Computed values

With r²SCAN, we obtain for orthorhombic ZrTaIr₂Si₂(100) surface [Pmn2₁, No. 31] (3.9 Å thick film) a vacuum work function of 4.15 eV.
With MACE-MPA-0 (machine-learned potential), we obtain for rhombohedral CdSiN₂(11-20) surface [R3m, No. 160] (7.9 Å thick film) a specific surface energy of 0.40 J m-2.
Calculations on a two-dimensional structure of beta-InSe [P6₃/mmc, No. 194] (1-layer) with r²SCAN+D3(BJ) yield an energy of cleavage of 0.25 J m-2.
Calculations on L21 Ni₂MnSn(110) surface (8.6 Å thick film) with PBE yield a nearest-neighbor distance averaged over all atoms of 2.541 Å, a slab thickness d between the centres of the outermost atoms of 7.022 Å and a shortest interatomic distance of 2.490 Å.
Calculations on a neutral missing phosphorus atom in zincblende InP (cell size N_atoms = 32) with PBE (remark: doubtful) yield a net spin magnetisation per cell of 0.324 Bohr magnetons and a largest local magnetic moment (spin contribution) of 0.013 Bohr magnetons.
Calculations on Mo3ReS8 [Pmm2] with r²SCAN (remark: doubtful: the average over energy may be far from the value at the Fermi level itself, and can even change the other way) yield a D(E) averaged from about 0.4 eV below to about 0.4 eV above E_F of 0.229 states/eV per atom.
Calculations on neutral lithium in an interstitial position in monoclinic GeSi₂O₆ [C2, No. 5] (36 atoms per supercell, pure elements as reference) with SevenNet-l3i5 (machine-learned potential) yield a formation energy of -1.04 eV.
Calculations on B4 MgSe(10-10) surface (18.3 Å thick film) with HSE06@PBE yield an ionization energy of 6.86 eV.
With PBE+D3(BJ), we obtain for tetragonal Ba₂SO [P4/mmm, No. 123] (remark: doubtful: the cell and its end members may not have kept one structure) a formation energy referenced to the Fm-3m phases of BaO and BaS of 200.5 meV/atom.
Calculations on trigonal HfZrVN₃(11-20) surface [P3m1, No. 156] (9.5 Å thick film) with BLYP (remark: doubtful) yield a vacuum work function of 2.57 eV.
Calculations on Mg2Sc2AlGaO8 [Pm] with PBEsol (remark: doubtful) yield a harmonic average of the effective mass of holes over crystal directions of 2.008 m_0.
With r²SCAN+rVV10, we obtain for rutile MoO₂(001) surface (6.7 Å thick film) a vacuum work function of 4.17 eV. Experiment gives MoO2 (monoclinic distorted rutile, P21/c) a work function of 5.15 eV (VLEED).
With r²SCAN+rVV10, we obtain for a vanadium-for-chromium substitution in orthorhombic Li₂CrO₄ [Cmcm, No. 63] (25% V-doped) a net spin magnetisation per cell of 1 Bohr magnetons and a largest local magnetic moment (spin contribution) of 0.258 Bohr magnetons.
Calculations on cubic BaSrTi₂O₆ [Fm-3m, No. 225] with r²SCAN yield a V/N of 12.4 A^3/atom.
With PBE, we obtain for a boron-for-beryllium substitution in trigonal BeBr₂ [P3₁21, No. 152] (1/9 substitution) a calculated width of the largest electronic gap close to E_F of 1.839 eV and a calculated HOMO-LUMO energy gap ΔE_HL of 1.552 eV.
With PBE, we obtain for tetragonal Cu₂ZnPbS₄(100) surface [I-4, No. 82] (5.5 Å thick film) a conduction band minimum below the vacuum level of 4.32 eV.
With PBEsol, we obtain for vacancy-ordered double perovskite Cs₂WCl₆ (remark: doubtful) a D(E) averaged from about 0.4 eV below to about 0.4 eV above E_F of 0.789 states/eV per atom.
Calculations on zincblende AlN(110) surface (10.9 Å thick film) with HSE06@PBE yield an ionization energy of 6.52 eV. As measured, AlN (P63mc) has an ionisation energy of 9.5 eV (air-exposed epitaxial film, unchanged after sputter and anneal, synchrotron ARUPS).
Calculations on a two-dimensional structure of monoclinic In₆TeSe₂S₃ [Cm, No. 8] (1-layer) with HSE06 (remark: doubtful) yield an ionization energy of 6.66 eV.
With LDA, we obtain for a film, in (100) orientation, of Ga₅As₂Sb₃ (≈8-Å-thick layer, film plane {110} in the underlying cubic frame, outermost As exchanged for P) an ionization energy of 4.97 eV.
With PBE, we obtain for D022 ZrAl₃(100) surface [I4/mmm, No. 139] (4.0 Å thick film) a D(E) averaged from about 0.2 eV below to about 0.2 eV above E_F of 1.016 states/eV per atom.
With BLYP, we obtain for monoclinic Sc₂AlInN₄(010) surface [Cm, No. 8] (7.8 Å thick film) (remark: doubtful: it includes the strain energy of another functional's geometry) a specific surface energy of 1.95 J m-2.
With optB88-vdW, we obtain for tetragonal InTe [I4/mcm, No. 140] (remark: doubtful: it includes the strain energy of another functional's geometry) a formation energy from the elements of -0.28 eV atom⁻¹. As measured, it has a formation enthalpy of -71.2 kJ/mol (298.15 K, direct synthesis in a calorimetric bomb).
With LDA, we obtain for trigonal Ni₂In₃ [P-3m1, No. 164] a D(E) averaged from about 0.2 eV below to about 0.2 eV above E_F of 0.322 states/eV per atom.